Calculated properties

SrHf3O6 (space group P4/mmm)
functional: r²SCAN+rVV10
formation energy per atom: -2.9 eV/atom

ZnO, (0001) in-plane biaxial strain of +1.5%, no out-of-plane cell relaxation
functional: HSE06@PBE
theoretical minimum direct band gap: 2.522 eV
expt.: unstrained ZnO (P63mc): band gap = 3.35 eV (300 K)

cubic ZnCNi3 (space group Pm-3m), +1% equibiaxial strain in (001)
functional: PBE
remark: doubtful
mean in-plane stress (negative in compression): 3.637 GPa

VSn3S7Se (space group P3m1), +1% biaxial strain in the (0001) plane
functional: LDA
theoretical energy gap: 0.0 eV

monoclinic V3Se4 (space group C2/m), treated as non-magnetic
functional: LAK
density of states within about 0.4 eV of the Fermi energy: 0.734 states/eV per atom

cubic SnSi3C4 (space group P-43m)
functional: GW (G0W0 from PBE)
theoretical energy gap: 2.5 eV

tetragonal BaIrAgIn2 (space group I4mm)
functional: PBEsol
length of lattice vector a: 4.540 Å
c: 11.85 Å
density: 9.071 g cm⁻³
mean nearest-neighbour distance: 2.846 Å

Ge2Bi2Te5 (space group Cm)
functional: HSE06
theoretical minimum direct band gap: 0.542 eV

monoclinic Ta3VO10 (space group Pm)
functional: LDA
d_min(Ta–first shell): 1.847 Å
longest Ta bond length in the first coordination shell: 2.213 Å

tetragonal KAgIn2Se4 (space group I-4), external pressure of 2 GPa
functional: SevenNet-l3i5 (machine-learned potential)
volume per atom: 28 Å³ per atom

RuCo2Ni3Si3 (space group Amm2), on the lattice of RuPd2Ni3Si3
functional: PBE
theoretical energy gap: 0.0 eV

Mn2SnS4 (space group Cmmm), +2.4% biaxial strain in the (001) plane
functional: WC
remark: doubtful: so small a gap may close between the k-points
theoretical energy gap: 0.0 eV

BeCd2HgSe4 (space group Pm)
functional: revPBE
volume per atom: 27 Å³ per atom

triclinic ZrPtS4 (space group P-1)
functional: LDA
directional harmonic mean hole mass ⟨1/m_h*⟩⁻¹: 0.801 m_e

rhombohedral Sc2InGaSe6 (space group R3), +1% equibiaxial strain in (0001)
functional: PBEsol
perpendicular strain ε_⊥ along the (0001) normal: -1.039 %

rocksalt LaAs (space group Fm-3m)
functional: PBE
volume per atom: 30 Å³ per atom
expt.: volume = 29.09 Å³/atom (diffraction)

tetragonal MnCoPd3Ni3 (space group P-4m2), +1% equibiaxial strain in (001)
functional: r²SCAN+rVV10
magnetic moment per atom: 1.1 μB/atom

orthorhombic TaNbAl6 (space group Cmmm)
functional: MACE-MPA-0 (machine-learned potential)
Voigt–Reuss–Hill shear modulus: 117.2 GPa
VRH Young's modulus: 283.0 GPa
Poisson's ratio (Voigt–Reuss–Hill average): 0.208
polycrystalline P-wave velocity: 7.337 km/s
transverse sound velocity v_t of the polycrystalline aggregate: 4.457 km/s
elastic Debye temperature θ_D: 590.1 K

orthorhombic perovskite BaTiO3, +1% equibiaxial strain in (001)
functional: PET-OMAD-S (machine-learned potential)
strain energy: 2.563 meV/atom
mean in-plane stress (negative in compression): 3.147 GPa

InGaN2 (space group Pmn21), +2% biaxial strain in the (001) plane
functional: PBE
remark: doubtful: the gap is so narrow that the bands may be inverted
directional harmonic mean hole mass ⟨1/m_h*⟩⁻¹: 0.121 m_e

HfTa2MoC4 (space group Pmm2)
functional: PET-OMAD-S (machine-learned potential)
volume per atom: 11 Å³ per atom

trigonal Al2GaP2As (space group P3m1)
functional: LDA
directional harmonic mean hole mass ⟨1/m_h*⟩⁻¹: 0.199 m_e

orthorhombic SrRuO3 (space group Imma), (001) in-plane biaxial strain of +3%, no out-of-plane cell relaxation
functional: PBEsol
mean nearest-neighbour distance: 2.109 Å
d_min(Sr–first shell): 2.493 Å
longest Sr bond length in the first coordination shell: 2.605 Å

trigonal CaMg2Bi2 (space group P-3m1), ε = -4.5% along [11-20], all other strain components zero
functional: PBEsol
lowest ω_opt(Γ) (< 0 if imaginary): 58.96 cm-1

trigonal W2S3Se (space group P-3m1)
functional: PBE0@PBE
theoretical energy gap: 1.8 eV

trigonal CdZnO2 (space group P3m1), -0.75% equibiaxial strain in (0001)
functional: PET-OMAD-S+D3(BJ) (machine-learned potential)
volume per atom: 13 Å³ per atom

CdTe
functional: GW (G0W0 from PBE)
theoretical energy gap: 1.4 eV
expt.: band gap = 1.5 eV (zinc blende)

Ba3Mn2O5F2 (space group I4/mmm)
functional: r2SCAN
magnetic moment per atom: 0.7 μB/atom

monoclinic WCrO6 (space group P21/m)
functional: rev-vdW-DF2
avg. NN distance at the Cr site (5 neighbors): 1.813 Å

SiO2 (space group P6222)
functional: PBE+D3
theoretical energy gap: 5.5 eV
expt.: SiO2 (amorphous, fused silica): band gap = 8.9 eV

trigonal Pb6Se5Te (space group P3m1)
functional: PBE
electron band mass: 0.23 m_e

rhombohedral Ge3Si3N8 (space group R3)
functional: PET-OMat-S (machine-learned potential)
formation energy per atom: -0.5 eV/atom